{"compound": "RhPdAg₄", "space_group": "Pmmm, #47", "method": "N12", "formation energy [eV per atom]": 0.1}
{"compound": "Cs3Bi2Br9", "space_group": "P-3m1", "system": "-1.5% biaxial strain in the (0001) plane", "observed": "unstrained Cs3Bi2Br9 (P-3m1): volume 38.79 Å³/atom (diffraction)", "method": "PET-OMat-S (machine-learned potential)", "volume [Å³ per atom]": 42}
{"compound": "LuZr₃", "space_group": "P6̄m2, #187", "method": "HISS+SOC", "calculated band gap [eV]": 0.0}
{"compound": "WRu₂Zn", "space_group": "Fm3̄m, #225", "system": "under an applied pressure of 7.5 GPa", "method": "PBEsol", "remark": "without LO-TO splitting", "highest zone-center phonon [cm⁻¹]": 258}
{"compound": "Cu2CdPbS4", "space_group": "I-42m", "method": "PBEsol", "formation energy [eV per atom]": -0.3}
{"compound": "CaMnF₆", "space_group": "R3̄, #148", "system": "uniaxial strain ε = -4.5% along [0001]", "method": "SevenNet-l3i5 (machine-learned potential)", "volume [Å³ per atom]": 16}
{"compound": "PtPd₆Au", "space_group": "Fm3̄m, #225", "method": "SevenNet-l3i5 (machine-learned potential)", "longitudinal speed of sound in a polycrystal [km/s]": 4.236, "transverse speed of sound in a polycrystal [km/s]": 1.942, "elastic Debye temperature [K]": 260.1}
{"compound": "ScTiZn4Al2", "space_group": "P4/mmm", "method": "PBEsol", "lowest optical phonon at the zone centre (negative if imaginary) [cm⁻¹]": 17.04}
{"compound": "Mg₂Nb₂O₇", "space_group": "C2/m, #12", "method": "PBEsol", "bulk modulus [GPa]": 107}
{"compound": "Ac₄N₂TeSeI₂", "space_group": "Cm, #8", "method": "r2SCAN", "mean distance from Se to its 5 nearest neighbours [Å]": 3.227, "mean distance from Te to its 5 nearest neighbours [Å]": 3.319}
{"compound": "Cd₆Se₂Te₃S", "space_group": "C2, #5", "method": "PBEsol", "density [g/cm³]": 7.073, "mean distance to the nearest neighbour [Å]": 2.738, "lattice constant a [Å]": 7.086, "lattice constant b [Å]": 12.41, "lattice constant c [Å]": 7.092, "β of the conventional cell [°]": 110.1}
{"compound": "Cs3RbAu2Sb2", "space_group": "Pm", "method": "PBEsol", "formation energy [eV per atom]": -0.5}
{"compound": "Al3GaTe6", "space_group": "P1", "method": "PBEsol", "volume [Å³ per atom]": 31}
{"compound": "Ti₆Nb₃NiPd₂", "space_group": "Cmmm, #65", "system": "+2.25% shear, axes [100] and [001]", "method": "optB86b-vdW", "density of states within about 0.4 eV of the Fermi level [states/eV per atom]": 1.068}
{"compound": "PdAu₂Zn₂", "space_group": "R3̄m, #166", "system": "-1% (0001) biaxial strain", "method": "r2SCAN", "lattice constant a [Å]": 4.266, "lattice constant c [Å]": 14.61, "density [g/cm³]": 13.65, "mean distance to the nearest neighbour [Å]": 2.608, "shortest distance from Au to its first shell of neighbours [Å]": 2.602, "longest distance from Au to its first shell of neighbours [Å]": 3.292}
{"compound": "InGa2As3", "space_group": "Imm2", "method": "PBEsol", "remark": "doubtful: the gap is so narrow that the bands may be crossed or inverted", "calculated band gap [eV]": 0.0}
{"compound": "TiTaSb", "space_group": "I4/mmm, #139", "system": "+5.4% shear, axes [001] and [110]", "method": "r2SCAN", "density of states within about 0.2 eV of the Fermi level [states/eV per atom]": 0.572, "energy relative to the unstrained cell [meV/atom]": 7.170, "shear stress [GPa]": 2.203}
{"compound": "ordered Hg₀.₂₅Zn₀.₇₅Se", "space_group": "P4̄3m, #215", "method": "optB86b-vdW", "remark": "without LO-TO splitting", "highest zone-center phonon [cm⁻¹]": 205}
{"compound": "L21 Co₂MnGa", "system": "+2% biaxial strain parallel to (111), zero out-of-plane strain", "observed": "unstrained Co2MnGa (L2_1 full Heusler, Fm-3m): band gap 0 eV (metallic, no gap)", "method": "N12", "calculated band gap [eV]": 0.0}
{"compound": "Cu₂CrAlO₄", "space_group": "C2/m, #12", "method": "PET-OMat-S (machine-learned potential)", "bulk modulus [GPa]": 161}
{"compound": "BaMg₄O₅", "space_group": "C2/m, #12", "method": "PET-OMAD-S (machine-learned potential)", "bulk modulus [GPa]": 98}
{"compound": "MgHfIrTl", "space_group": "F4̄3m, #216", "method": "PBEsol", "remark": "doubtful", "mean electronic relative permittivity": 21.82, "long-wavelength refractive index (mean over directions)": 4.671}
{"compound": "AgScPbO₄", "space_group": "I4̄, #82", "method": "PBEsol", "remark": "doubtful: it relaxed to a cell whose proportions differ from the given one's by over 8%", "volume [Å³ per atom]": 18}
{"compound": "ordered Mg₀.₆Zn₀.₄O", "space_group": "R3̄m, #166", "system": "+0.8% (0001) biaxial strain", "method": "PBEsol", "energy relative to the unstrained cell [meV/atom]": 1.226, "mean in-plane stress, positive in tension [GPa]": 2.843}